Computed values

| Formula | Space group | System | Functional | Remark | Result | experiment |
|---|---|---|---|---|---|---|
| In₂Cd₃SiO₈ | Cm | - | PBE | - | formation energy from the elements -1.3 eV/atom | - |
| ZnMgSeTe | Pmm2 | +1.5% biaxial strain in the (001) plane, other dimensions held | WC | without LO-TO splitting | maximum zone-center phonon frequency (no LO-TO splitting) 276 cm^-1 | - |
| zinc-blende aluminium nitride | - | - | GW (G0W0 from LDA) | - | theoretical minimum direct band gap 5.788 eV | AlN (F-43m): smallest direct gap = 5.93 eV (film, spectroscopic ellipsometry) |
| AlGa₅P₄As₂ | Cm | - | PBEsol | doubtful | conduction-band effective mass 0.13 m0 | - |
| intermetallic TaRuRhCo | Pmmm | -1.5% uniaxial strain along [010] | PBEsol | without LO-TO splitting | maximum zone-center phonon frequency (no LO-TO splitting) 235 cm^-1 | - |
| intermetallic MnFePtNi₅ | P4/mmm | -3% biaxial strain in the (100) plane | PBE | - | magnetization M 1.2 Bohr magnetons per atom | - |
| Fe5Co4Pt2Ni3 | P4mm | -3% uniaxial strain along [001] | PBE | - | average lateral strain 1.286 % | - |
| lead cadmium telluride (PbCdTe₂) | P-6m2 | - | SCAN | - | D(E) averaged from about 0.2 eV below to about 0.2 eV above E_F 0.247 states/eV per atom | - |